Computed values

[r²SCAN+D4] AuNa₃S₂ (#167) (remark: without LO-TO splitting): highest zone-center phonon = 365 cm-1
[r²SCAN] CaIO₆Rh (#149) (remark: without LO-TO splitting): highest zone-center phonon = 673 cm-1
[PBEsol] AgGaMg₂Se₄ (#121) (remark: without LO-TO splitting): highest zone-center phonon = 281 cm-1
[PBEsol] Al₃GaNb₄Zr₄ (#38) (remark: without LO-TO splitting): highest zone-center phonon = 337 cm-1
[PBEsol] anti-K2NiF4-type Bi₂Ca₄O, sheared by +6.75% between the [001] and [110] axes (remark: without LO-TO splitting): highest zone-center phonon = 313 cm-1
[vdW-DF3-opt2] CaCl₆Cs₂Ge (#225) (remark: without LO-TO splitting): highest zone-center phonon = 274 cm-1
[PBEsol] InMn (#221) (remark: not the ground state; without LO-TO splitting): highest zone-center phonon = 192 cm-1
[PBEsol] Hf₄ScTi (#38), +1.2% isotropic strain within the (100) plane (remark: without LO-TO splitting): highest zone-center phonon = 221 cm-1
[LDA] lead(II) oxide (PbO) (#62), P = 2 GPa (remark: without LO-TO splitting): highest zone-center phonon = 507 cm-1
[HSE06] Ag₂Ti (#129) (remark: without LO-TO splitting): highest zone-center phonon = 313 cm-1
[PBEsol] B₄CaV (#191) (remark: without LO-TO splitting): highest zone-center phonon = 838 cm-1
[SevenNet-l3i5 (machine-learned potential)] AlAs₂In₃Sb₂ (#5), P = 0.5 GPa (remark: without LO-TO splitting): highest zone-center phonon = 331 cm-1
[PBEsol] AsBa₄Mg₂Sb₃ (#8) (remark: without LO-TO splitting): highest zone-center phonon = 240 cm-1
[HSE06] Pd₄Sb₄Zr₃ (#121) (remark: without LO-TO splitting): highest zone-center phonon = 223 cm-1
[r²SCAN] AlBGa₃P₅ (#44) (remark: without LO-TO splitting): highest zone-center phonon = 635 cm-1
[PET-OMAD-S+D3(BJ) (machine-learned potential)] Cd₃SSe₄Zn₂ (#44), -0.75% isotropic strain within the (001) plane (remark: without LO-TO splitting): highest zone-center phonon = 301 cm-1
[r²SCAN] NaH (P63/mmc) (remark: without LO-TO splitting): highest zone-center phonon = 1008 cm-1 [experiment: NaH (Fm-3m): highest zone-centre phonon = 500.3 cm⁻¹ (powder, zone-centre TO phonon)]
[MACE-MPA-0 (machine-learned potential)] Ge₂Ru₂Y (#139), at the lattice parameters of CaRu₂Ge₂ (remark: without LO-TO splitting): highest zone-center phonon = 255 cm-1
[MACE-MPA-0+D3(BJ) (machine-learned potential)] HfNI (P4/nmm) (remark: without LO-TO splitting): highest zone-center phonon = 619 cm-1
[HSE06] Sc2HfInC (P4/mmm), +0.5% uniaxial strain along [110] (remark: without LO-TO splitting): highest zone-center phonon = 551 cm-1
[PET-OMat-S (machine-learned potential)] Pt5AlGa (P4/mmm) (remark: without LO-TO splitting): highest zone-center phonon = 233 cm-1
[r²SCAN] Cd₄HgS₄Te (#44), +2% isotropic strain within the (001) plane (remark: without LO-TO splitting): highest zone-center phonon = 267 cm-1
[r²SCAN] AgAlHfPd (#216), P = 5 GPa (remark: without LO-TO splitting): highest zone-center phonon = 242 cm-1
[r²SCAN] InSTe (#63), P = 3 GPa (remark: without LO-TO splitting): highest zone-center phonon = 259 cm-1
[HSE06] Sr2CrNbO6 (C2/m), +3% uniaxial strain along [010], other dimensions held (remark: not the ground state; without LO-TO splitting): highest zone-center phonon = 829 cm-1
[GFN1-xTB (tight binding)] Be₃HgTe₄ (#215) (remark: without LO-TO splitting): highest zone-center phonon = 621 cm-1
[HSE06] As₄Cs₃H₄Rb (#1), P = 2 GPa (remark: without LO-TO splitting): highest zone-center phonon = 2033 cm-1
[PBEsol] InAl3N2P2 (Cm) (remark: without LO-TO splitting): highest zone-center phonon = 527 cm-1
[vdW-DF3-opt1] BiInO₄ (#65) (remark: without LO-TO splitting): highest zone-center phonon = 647 cm-1
[PBEsol] CaNiSi (#129) (remark: without LO-TO splitting): highest zone-center phonon = 336 cm-1
[LDA] SbGaO2S (P4mm) (remark: without LO-TO splitting): highest zone-center phonon = 544 cm-1
[PBEsol] Fr₄Na₄SeTe₃ (#107), uniaxial [110] strain of +3% (remark: without LO-TO splitting): highest zone-center phonon = 181 cm-1